Simulation summary

AuWZr2 in Fm-3m by DFT (PBEsol) → density of states within about 0.2 eV of the Fermi level 0.767 states/eV per atom, mean Fermi velocity 4.049 10⁵ m/s, shear modulus (Hill average) 56.45 GPa, Young's modulus (Hill average) 152.3 GPa, elastic constant C11 219.7 GPa, elastic constant C12 143.0 GPa
Ti3ZrC2 in Pm by DFT-LDA → energy of formation -0.67 eV per atom
iron(II) sulfide in P63/mmc by PET-OMat-S (machine-learned potential) → volume 12.2 Å³ per atom [expt.: FeS (P-62c): volume 15.09 Å³/atom (diffraction)]
BAl2N3 in Cc, +2% biaxial (100) strain at constant perpendicular cell length by PBE0-1/3 → calculated smallest direct gap 5.947 eV
ZrLiNaF6 in P312 by LDA (VWN) (remark: doubtful: it includes the strain energy of another functional's geometry) → energy of mixing from Na2ZrF6 and Li2ZrF6 in the P-31m structure 13.09 meV/atom
Al4Ga3InN8 in R3m by MACE-MPA-0 (machine-learned potential) → volume 11.6 Å³ per atom
BiIrZr in F-43m by DFT (PBEsol) → energy of formation -0.66 eV per atom
Sc2Zn2MgO6 in R3m, using the MgZn2In2O6 cell parameters by HSE06 hybrid DFT → calculated smallest direct gap 4.002 eV